DFT results

compound & symmetry & functional & remark & volume per atom [A^3/atom] & experiment \\
\hline
Cu3AgCd2Si2S4Te4 & C2 & HSE06 & - & 24.4 & - \\
Ta4Ru2NiPdSn4 & I-4 & HSE12s & - & 18.9 & - \\
MgSnPb3Se5 & Cm & PBEsol & - & 26.5 & - \\
WRh3Al2 & P4/mmm & HSE06 & - & 13.5 & - \\
RbCuC2 & P4/mmm & HSE06 & - & 25.9 & volume 24.47 Å³/atom (diffraction) \\
Sc4Co5RhSn4 & Pm & r2SCAN & - & 16.6 & - \\
Ga3Al2N2P3 & I-4m2 & r²SCAN+D3(BJ) & - & 15.9 & - \\
Li2Nb2Se3S & P3m1 & MACE-MPA-0 (machine-learned potential) & - & 17.8 & - \\
Fe4Si5Ge3 & C2 & PET-OMat-S (machine-learned potential) & - & 15.7 & - \\
Sc4ZrRu5 & P4/mmm & MACE-MPA-0 (machine-learned potential) & - & 16.9 & - \\
Co3Ni2Ag3 & Cmmm & PBEsol & - & 12.8 & - \\
MoPt2 & Immm & PBEsol & - & 14.9 & volume 15.06 Å³/atom (diffraction) \\
SrScIn & P4/nmm & r²SCAN+SOC & - & 32.3 & - \\
Ti4Bi3Sb & R3 & PET-MAD-S 1.6 (machine-learned potential) & - & 21.3 & - \\
InAlPAs & P2221 & r²SCAN0 & - & 23.8 & - \\
alpha-AgVO3 & C2/c & PBEsol & - & 14.3 & volume 14.08 Å³/atom (diffraction) \\
Sc2Zn3Al & P63/mmc & MACE-MPA-0 (machine-learned potential) & - & 17.0 & - \\
HfIrCoZn & F-43m & PBEsol & - & 14.2 & - \\
La2TiN2Te2 & I4/mmm & r2SCAN & - & 22.0 & - \\
CoPd2Al3 & P4/mmm & PET-OMat-S (machine-learned potential) & - & 13.6 & - \\
La4YSn3 & I4/mcm & PBEsol & - & 30.0 & - \\
Cu2SiSe3 & Cmc21 & PBEsol & - & 20.4 & - \\
Ta3NbCo8 & Imm2 & r2SCAN & doubtful & 12.9 & - \\
HgTl4S2 & P-1 & PET-MAD-S 1.6+D3(BJ) (machine-learned potential) & - & 32.2 & - \\
In4GeS3 & I4/mmm & r2SCAN & - & 22.1 & - \\
CsHg2TlTe4 & I222 & PET-MAD-S 1.6+D3(BJ) (machine-learned potential) & - & 40.4 & - \\
Ga2Ge2O7 & C2/m & PBEsol & - & 11.4 & - \\
SrCa5O6 & C2/m & r2SCAN & - & 14.3 & - \\
LiGaSTe & Cc & r2SCAN & - & 24.7 & - \\
CuInSeS & P1 & B3LYP+SOC & - & 24.5 & - \\
CaCoMnGe2 & I-4m2 & PET-OMat-S (machine-learned potential) & - & 17.1 & - \\
MgZnGeSiAs4 & I-4 & HSE06 & - & 23.1 & - \\